Simulation summary

Calculations on Fe$_2$PtNi (Pmmm, No. 47) with DFT (PBEsol) yield a total magnetic moment per atom of 1.59 μB/atom.
Calculations on CoBi$_2$GeO$_6$ (R3, No. 146) (-0.75% biaxial strain in the (0001) plane) with LDA+U yield a total magnetic moment per atom of 0.30 μB/atom.
With LAK, we obtain for EuIn$_2$Al$_2$ (Imm2, No. 44) a total magnetic moment per atom of 1.41 μB/atom.
With r²SCAN+rVV10, we obtain for CoSbO$_4$ (I$\bar{4}$m2, No. 119) (remark: doubtful) a total magnetic moment per atom of 0.29 μB/atom.
Calculations on BiMn$_2$SbO$_6$ (R3, No. 146) with DFT (PBEsol) yield a total magnetic moment per atom of 0.80 μB/atom.
Calculations on CrSi (F$\bar{4}$3m, No. 216) with AM05 yield a total magnetic moment per atom of 1.01 μB/atom.
Calculations on MnB$_2$ (P6/mmm, No. 191) with DFT (r2SCAN) (remark: not the ground state) yield a total magnetic moment per atom of 0.98 μB/atom. Experiment gives MnB2 (P6/mmm) a saturation moment per atom of 0.0833 μB (AlB2 type, bulk magnetic measurements).
With PBE+D3(BJ), we obtain for MoVS$_2$Se$_2$ (P3m1, No. 156) a total magnetic moment per atom of 0.13 μB/atom.
With PBE+U, we obtain for LuSbV2O8 (I-4m2) a total magnetic moment per atom of 0.00 μB/atom.
Calculations on Li$_3$Fe$_3$PdO$_8$ (R$\bar{3}$m, No. 166) with DFT (PBEsol) yield a total magnetic moment per atom of 0.97 μB/atom.
With PBE+U, we obtain for HgFe$_2$O$_4$ (I4$_1$/amd, No. 141) a total magnetic moment per atom of 0.00 μB/atom.
With DFT (LDA), we obtain for W$_3$VS$_4$Se$_4$ (P$\bar{6}$m2, No. 187) a total magnetic moment per atom of 0.00 μB/atom.
With DFT (PBEsol), we obtain for CoAgAl$_2$ (P4/mmm, No. 123) (+1% uniaxial strain along [001]) a total magnetic moment per atom of 0.12 μB/atom.
With DFT (r2SCAN), we obtain for MgNiZn8O10 (Cm) a total magnetic moment per atom of 0.10 μB/atom.
Calculations on Ba$_2$MnMoO$_6$ (Fm$\bar{3}$m, No. 225) with RPBE yield a total magnetic moment per atom of 0.37 μB/atom.
With DFT (PBE), we obtain for RuFe$_2$Pt (P4/mmm, No. 123) (+1% biaxial strain in the (001) plane) a total magnetic moment per atom of 0.00 μB/atom.
Calculations on MnN (P63mc) (+1% biaxial strain in the (0001) plane) with DFT (PBEsol) yield a total magnetic moment per atom of 0.61 μB/atom.
Calculations on MgCoPCl (I-4m2) with DFT (PBE) (remark: not the ground state) yield a total magnetic moment per atom of 0.51 μB/atom.
Calculations on antiperovskite Fe$_3$RhN (Pm$\bar{3}$m, No. 221) with DFT (PBE) yield a total magnetic moment per atom of 1.81 μB/atom. In experiments on it, the net moment is 1.66 μB/atom (from the saturation magnetisation).
With PBE+U, we obtain for Rb$_2$CrW$_3$O$_{12}$ (C2/m, No. 12) a total magnetic moment per atom of 0.11 μB/atom.
With PBE+U, we obtain for Cr$_6$OsO$_{12}$ (R$\bar{3}$, No. 148) a total magnetic moment per atom of 1.05 μB/atom.
With DFT (PBE), we obtain for rutile MoO$_2$ (on the lattice of PtO2) a total magnetic moment per atom of 0.65 μB/atom.
With rVV10, we obtain for Ge$_2$VBiS$_5$ (P3m1, No. 156) (at 3 GPa) a total magnetic moment per atom of 0.22 μB/atom.
Calculations on Sr$_2$FeNbO$_6$ (P4/mmm, No. 123) with DFT (PBEsol) yield a total magnetic moment per atom of 0.37 μB/atom.
Calculations on KFe$_2$As$_2$ (I4/mmm, No. 139) (+0.5% uniaxial strain along [100]) with DFT (r2SCAN) yield a total magnetic moment per atom of 0.46 μB/atom.
Calculations on FeCSe$_3$ (R$\bar{3}$c, No. 167) with DFT (PBEsol) yield a total magnetic moment per atom of 0.30 μB/atom.
Calculations on RuCo$_3$GeSi$_3$ (R3, No. 146) (-1.5% biaxial strain in the (0001) plane) with DFT (PBEsol) yield a total magnetic moment per atom of 0.11 μB/atom.
Calculations on Sr$_2$Mn$_2$ZnSn$_3$ (I4mm, No. 107) (on the lattice of Sr2Mn2ZnBi3) with DFT (PBEsol) yield a total magnetic moment per atom of 0.79 μB/atom.
With DFT (PBEsol), we obtain for Hf2NbCr2C5 (R3m) (spins alternating (10-10) planes) a total magnetic moment per atom of 0.00 μB/atom.
With DFT (LDA), we obtain for CrI$_2$ (P2$_1$, No. 4) (-3% uniaxial strain along [100]) a total magnetic moment per atom of 0.00 μB/atom.
Calculations on Na$_5$VO$_4$ (Pmmn, No. 59) with DFT (r2SCAN) yield a total magnetic moment per atom of 0.20 μB/atom.
Calculations on CrMnV$_2$O$_8$ (C2/m, No. 12) (+1% biaxial strain in the (001) plane) with DFT (LDA) yield a total magnetic moment per atom of 0.58 μB/atom.